DFT results

monoclinic MgZnAl2Sb2Te2 [P21, no. 4] was studied in r²SCAN, where its formation energy from the elements equals -0.5 eV/atom.

Within r²SCAN, monoclinic Cs4K2Ti2O7 [P21/c, no. 14] (temperature: 300) is found to have a r2SCAN BTE lattice thermal conductivity along c at 300 K of 0.54 W m-1 K-1.

rhombohedral CoNi [R-3m, no. 166] was studied in r²SCAN, where its magnetic moment equals 1.3 μB/atom. In the lab, CoNi (alloy, Fm-3m) shows a saturation moment per atom of 1.235 μB (magnetic induction).

Within r²SCAN, La6In2B [Fm-3m] is found to have a volume per atom of 31 Å³ per atom.

Sc2Ti3B10 [P6/mmm] (spin-orbit: if heavy) was studied in r²SCAN, where its phonon-limited electrical resistivity at 300 K in the lowest-resistivity direction equals 10.00 μΩ cm, its electrical resistivity anisotropy ratio (max/min) equals 1.34, its phonon-limited resistivity at 77 K from the Ziman formula (r2SCAN, including any spin-orbit correction) equals 0.26 μΩ cm, its temperature coefficient of the phonon-limited resistivity at 300 K (r2SCAN, with any spin-orbit correction) equals 0.556 % per K, its Drude relaxation time at 300 K (r2SCAN, with any spin-orbit correction) equals 27.5 fs and its plasma energy ħω_p calculated with r2SCAN, including any SOC shift equals 4.04 eV.

Ag5TlSe [P4/nmm] was studied in r²SCAN+rVV10, where its formation energy from the elements equals -0.1 eV/atom.

Within r²SCAN, CdBi4 [P21/c] is found to have a theoretical density of 8.63 g/cm³, a formation energy with respect to competing phases of 70 meV per atom, a cohesion energy of 1.97 eV/atom and a DOS at EF of 0.12 per eV per atom.

monoclinic Cu2Sc2Ge4O13 [P21/m, no. 11] was studied in r²SCAN+U, where its magnetic moment equals 0.0 μB/atom.

orthorhombic Si3C4 [Pbam, no. 55] was studied in r²SCAN+rVV10, for the best-conducting or the mean polarisation, where its energy ħω_pl of the lowest plasma resonance (highest-conductivity or mean polarisation) equals 1.35 eV.

tetragonal Cs2Rb2Se [P-42m, no. 111] was studied in GGA-PBEsol, where its volume per atom equals 63 Å³ per atom.

Cs2Mo3O10 [C2/c] was studied in HSE, where its calculated band gap Eg equals 5.1 eV.

Within r²SCAN+rVV10, monoclinic LiMg2Sc2AsS4 [C2/m, no. 12] is found to have a calculated minimum vertical gap between the valence and conduction bands of 0.64 eV.

rhombohedral Ba4HfTi3O12 [R3m, no. 160] was studied in r²SCAN, where its B0 equals 136 GPa.

monoclinic ZrMo2O8 [C2/c, no. 15] was studied in AMSET (on r²SCAN's bands), where its electron mobility (μe) in the PD equals 12.2 cm2/V·s and its hole mobility in the photodiode equals 5.9 cm2/V·s.

TaOBr3 [P42/mnm] was studied in r²SCAN, where its ε_elec from r2SCAN equals 4.11.

Within r²SCAN, tetragonal Pb2MoO4 [P-4, no. 81] is found to have a volume per atom of 16 Å³ per atom.